Simulation summary

With HSE12s, we obtain for Ta8Sn (I4/mmm, No. 139) a calculated bandgap energy of 0.00 eV. With r²SCAN, we obtain for the (100) YZnNiGe2 surface (I-4m2, No. 119) (4.0-Å-thick slab) a calculated bandgap energy of 0.00 eV. With HSE06, we obtain for Pt10GeSi4 (C2/m, No. 12) a calculated bandgap energy of 0.00 eV. Calculations on TaSn2PtSe8 (Pm, No. 6) with HISS+SOC yield a calculated bandgap energy of 0.00 eV. With HSE06, we obtain for the (110) surface of Ba5Ga (P4/mmm) (8.8 Å film) a calculated bandgap energy of 0.00 eV. With PBEsol, we obtain for a (001) thin film of TaNb2 (~10 Å thick, outermost Nb replaced by Hf) a calculated bandgap energy of 0.00 eV. Calculations on YCuSe2 (P3m1) with LDA yield a calculated bandgap energy of 1.13 eV. With r²SCAN+D3(BJ), we obtain for a sheet of TiGeTe6 (C2/m) (1 layer) a calculated bandgap energy of 0.56 eV. With HSEsol, we obtain for a sheet of MgMn2O8 (P-3m1) (2 layers) a calculated bandgap energy of 2.92 eV. With HSE06+D3(BJ), we obtain for a two-dimensional (2D) nanosheet of WSSe (Pnma, No. 62) (3 layers thick) a calculated bandgap energy of 1.75 eV. In experiments on WSSe (P3m1), the optical gap is 1.84 eV (film, 1 layer, photoluminescence band centre). With r²SCAN+D3(BJ)-ATM, we obtain for Rb2CdFCl3 (Immm) a calculated bandgap energy of 4.18 eV. Calculations on the (100) EuRh2Ge2 surface (I4/mmm, No. 139) (8.2-Å-thick slab) with HSEsol yield a calculated bandgap energy of 0.00 eV. Calculations on a (10-10) thin film of Y3PTe2 (thickness ≈ 11 Å, indices referred to the ordered cell) with HSE06 yield a calculated bandgap energy of 0.00 eV. Calculations on Sc3Pt2In (P4/mmm, No. 123) with HISS yield a calculated bandgap energy of 0.00 eV. With PBEsol, we obtain for KLuO2 (R-3m) a calculated bandgap energy of 3.66 eV. With r²SCAN, we obtain for the (100) surface of Y2Co2Ga (Cmmm) (3.7 Å film) a calculated bandgap energy of 0.00 eV.